First-principles data

CAM-B3LYP run on monoclinic AlGa3InAs2Sb3 (Cm) finished: calculated band gap E_g = 3.36 eV
MACE-MPA-0 (machine-learned potential) run on rhombohedral NbScP2 (R3m) finished: Voigt–Reuss–Hill shear modulus = 75.57 GPa, Hill-averaged Young's modulus = 182.6 GPa, second-order elastic constant C11 = 182.9 GPa, second-order elastic constant C12 = 28.36 GPa, second-order elastic constant C13 = 79.97 GPa, second-order elastic constant C33 = 220.7 GPa
DFT-LDA run on GaAlAsSb (R3m) (remark: doubtful: it includes the strain energy of another functional's geometry) finished: ΔH_f = -0.25 eV atom⁻¹
PET-MAD-S 1.6 (machine-learned potential) run on monoclinic Zn2CdSeS2 (Cc) finished: ΔH_f = -0.91 eV atom⁻¹
optB88-vdW run on tetragonal Ni2LaP2 (I4/mmm), at 2.5 GPa finished: atomic volume = 15.6 Å³ per atom; vs observed: Ni2LaP2 (I4/mmm) at ambient pressure: volume = 15.47 Å³/atom (diffraction)
LAK run on elpasolite LuNaCs2Br6 (Fm-3m) (remark: doubtful: it includes the strain energy of another functional's geometry) finished: ΔH_f = -2.22 eV atom⁻¹
PET-OMat-S (machine-learned potential) run on BaHfBi2 (R-3m) finished: atomic volume = 34.6 Å³ per atom
LAK run on orthorhombic NbSnHf2O8 (Cmm2) finished: calculated band gap E_g = 0.00 eV
MACE-MPA-0 (machine-learned potential) run on SrMgInZn (R3m) finished: atomic volume = 28.6 Å³ per atom
HSE06 hybrid DFT run on Cs5HBr3F (Cm) finished: ΔH_f = -1.72 eV atom⁻¹
r2SCAN meta-GGA run on triclinic WTa5 (P-1) finished: electronic DOS in a window of about ±0.4 eV centered on the Fermi energy = 1.078 states/eV per atom, highest Γ-point phonon frequency of the simulation cell = 175.9 cm^-1
WC run on rutile VO2, at 4.5 GPa finished: electronic DOS in a window of about ±0.2 eV centered on the Fermi energy = 0.502 states/eV per atom, DOS spin polarization near E_F = 85.55 %, maximum local spin moment = 0.890 Bohr magnetons
DFT-LDA run on Sn2GeSi (Cm) (remark: doubtful) finished: mean Fermi speed = 8.586 10⁵ m/s
HISS run on TiAl3-type Pd3V, +1% biaxial strain in the (001) plane finished: magnetic moment per atom = 0.68 μB per atom
SCAN run on Sr3ZnO (Pm-3m) finished: atomic volume = 27.3 Å³ per atom
r2SCAN meta-GGA run on rhombohedral RhY2 (R-3m), on the lattice of La2Rh (remark: doubtful: it relaxed to a cell whose proportions differ from the given one's by over 8%; without LO-TO splitting) finished: maximum zone-center phonon frequency (no LO-TO splitting) = 150 cm^-1
optB88-vdW run on B2 AlNi finished: electronic DOS in a window of about ±0.2 eV centered on the Fermi energy = 0.412 states/eV per atom, mean Fermi speed = 7.133 10⁵ m/s
r2SCAN meta-GGA run on Pd5In (R32) finished: density ρ = 11.46 g/cc, mean NN distance = 2.783 angstrom, cell length a = 4.838 angstrom, unit cell dimension c = 13.88 angstrom, Pd-site bond length averaged over the 12 nearest neighbours = 2.806 angstrom
r2SCAN meta-GGA run on trigonal CrHfSi2C4 (P3m1) (remark: doubtful: the gap is so narrow that the bands may be inverted) finished: m_e* = 0.18 mₑ
r2SCAN+SOC run on tetragonal Ag4La (I4/mmm) finished: electronic DOS in a window of about ±0.4 eV centered on the Fermi energy = 0.421 states/eV per atom
PET-OMAD-S+D3(BJ) (machine-learned potential) run on γ-H4NBr (remark: without LO-TO splitting) finished: maximum zone-center phonon frequency (no LO-TO splitting) = 3109 cm^-1; vs observed: H4NBr (phase II, disordered cubic (CsCl type), P-43m): highest zone-centre phonon = 3135 cm⁻¹ (single crystal, 300 K, F2 N-H stretch (nu3), highest Raman-active fundamental, Raman scattering)
RPA@r2SCAN run on cubic KPN2 (Fd-3m) finished: ΔH_f = -0.52 eV atom⁻¹
revTPSS run on tetragonal MoV (P4/nmm) finished: atomic volume = 14.2 Å³ per atom
r2SCAN meta-GGA run on CSi3 (C2/m) finished: density ρ = 2.658 g/cc, mean NN distance = 1.962 angstrom, cell length a = 11.61 angstrom, unit-cell edge length b = 3.423 angstrom, unit cell dimension c = 6.154 angstrom, conventional-cell β = 100.4 degrees
PET-OMat-S (machine-learned potential) run on rhombohedral Al2PtBa (R-3m) finished: incompressibility = 57 GPa
r2SCAN meta-GGA run on Y2PSb (P4/mmm) finished: calculated band gap E_g = 0.00 eV
r2SCAN meta-GGA run on tetragonal BiRb2OF5 (I4mm) (remark: doubtful: two programs disagree under PBEsol) finished: directionally averaged hole effective mass (harmonic mean) = 3.989 mₑ
HSE06 hybrid DFT run on CaCd2PdPt (Cmcm) (remark: doubtful) finished: electronic DOS in a window of about ±0.2 eV centered on the Fermi energy = 0.270 states/eV per atom
r2SCAN meta-GGA run on tetragonal Co2YSiSb (I4mm) finished: calculated band gap E_g = 0.00 eV
r2SCAN meta-GGA run on trigonal Mo6N (P-31m) finished: ΔH_f = 0.07 eV atom⁻¹
rVV10 run on triclinic ScSrF5 (P-1), on the lattice of SrAuF5 finished: calculated minimum direct band gap = 3.849 eV
r2SCAN meta-GGA run on Pt2Fe7 (P-31m) (remark: doubtful: the cells may be in different spin or electronic states, so their differences needn't come from the stated change; without LO-TO splitting) finished: maximum zone-center phonon frequency (no LO-TO splitting) = 300 cm^-1